CdPbNa₂Cl₆ in R3, No. 146 (ε_[11̄00] = +1%, uniaxial) was studied in PBEsol+D3, where its V/N equals 24.9 Å³ per atom.
Within PBEsol, In₂NP in P3m1, No. 156 (under 1 GPa pressure) is found to have a V/N of 19.9 Å³ per atom.
Within AM05, In3GaSbAs3 in Amm2 is found to have a V/N of 28.5 Å³ per atom.
wurtzite CdO in P6₃mc, No. 186 ((101̄0)-plane biaxial strain: +1.5%) was studied in r²SCAN+D4, where its V/N equals 16.2 Å³ per atom. As measured, unstrained CdO (Fm-3m) has a volume of 12.95 Å³/atom (diffraction).
Within AM05, rhombohedral BaTiO3 in R3m (at 10 GPa) is found to have a V/N of 12.0 Å³ per atom. Experimentally, BaTiO3 (R3m) at ambient pressure has a volume of 12.84 Å³/atom (diffraction).
Within optB86b-vdW, Ta3CN2 in Amm2 is found to have a V/N of 11.7 Å³ per atom.
NaCsPH in P3m1, No. 156 was studied in r²SCAN+D4, where its V/N equals 27.2 Å³ per atom.
Within MACE-MPA-0 (machine-learned potential), CaSrBa₂S₄ in P2/m, No. 10 is found to have a V/N of 29.6 Å³ per atom.
beta-cristobalite SiO2 in I-42d (+1.6% biaxial strain in the (001) plane) was studied in BKS (force field) (remark: doubtful), where its V/N equals 17.1 Å³ per atom. When unstrained SiO2 (P3121) is measured, the volume is 12.58 Å³/atom (diffraction).
wurtzite BP ((101̄0)-plane biaxial strain: +1%) was studied in PBEsol, where its V/N equals 11.8 Å³ per atom. In the lab, unstrained BP (F-43m) shows a volume of 11.77 Å³/atom (diffraction).
Within r2SCAN, ZnHgSe2 in Cmmm is found to have a V/N of 27.3 Å³ per atom.
AlAuZr in F4̄3m, No. 216 was studied in WC, where its V/N equals 20.4 Å³ per atom.
Within PBEsol, Cd₂Zn₂MgTe₅ in P1, No. 1 is found to have a V/N of 31.4 Å³ per atom.
Within optB88-vdW, IrO2 in P42/mnm is found to have a V/N of 11.0 Å³ per atom. In experiments on it, the volume is 10.68 Å³/atom (diffraction).
Within LDA, ordered Ba₀.₇₅Sr₀.₂₅ in Pmm2, No. 25 is found to have a V/N of 52.5 Å³ per atom.
half-Heusler MgPtSb in F-43m (-0.5% biaxial strain in the (110) plane) was studied in HSE06, where its V/N equals 20.5 Å³ per atom.
Within HSE06, CaAlAsO in P63mc is found to have a V/N of 18.7 Å³ per atom.
InLa2Zn3Al4 in P-4m2 was studied in AM05, where its V/N equals 20.2 Å³ per atom.
Within PBEsol, CaRb₂BrClI₂ in Immm, No. 71 is found to have a V/N of 38.9 Å³ per atom.
ZnCd₂MgSe₄ in R3m, No. 160 was studied in MACE-MPA-0 (machine-learned potential), where its V/N equals 27.8 Å³ per atom.
Within PBEsol, TlMgO₆I in P312, No. 149 (under 4 GPa pressure) is found to have a V/N of 11.8 Å³ per atom.
Within rev-vdW-DF2, ordered Sn₀.₃₇₅Si₀.₁₂₅Ge₀.₅ in Amm2, No. 38 is found to have a V/N of 28.4 Å³ per atom.
AgSrAsO₄ in Cmcm, No. 63 was studied in MACE-MPA-0 (machine-learned potential), where its V/N equals 15.9 Å³ per atom.
AgNaTe in F4̄3m, No. 216 was studied in SevenNet-0 (machine-learned potential), where its V/N equals 27.8 Å³ per atom.
Sn₂CdPb₃Se₆ in Amm2, No. 38 was studied in r2SCAN, where its V/N equals 27.9 Å³ per atom.
Within r2SCAN, Al5SbAs4 in Immm is found to have a V/N of 19.2 Å³ per atom.
Within LDA, ordered In₀.₅Ga₀.₅S in P2₁/m, No. 11 ((010)-plane biaxial strain: +2.4%) is found to have a V/N of 26.4 Å³ per atom.
K₃BrCl₂F₆ in C2/m, No. 12 was studied in r2SCAN, where its V/N equals 21.7 Å³ per atom.
PbMg₂S₃ in P3̄m1, No. 164 ((0001)-plane biaxial strain: +1%) was studied in PBEsol, where its V/N equals 20.3 Å³ per atom.
Within r²SCAN+D4, InGa3Te2Se2 in R3m (-0.5% biaxial strain in the (0001) plane) is found to have a V/N of 28.5 Å³ per atom.
rock-salt ZrN was studied in PET-MAD-S 1.6 (machine-learned potential), where its V/N equals 12.2 Å³ per atom. Measurements on it find a volume of 11.99 Å³/atom (diffraction).
NbFr₂SeI₃Cl₂ in Cm, No. 8 was studied in r2SCAN, where its V/N equals 40.6 Å³ per atom.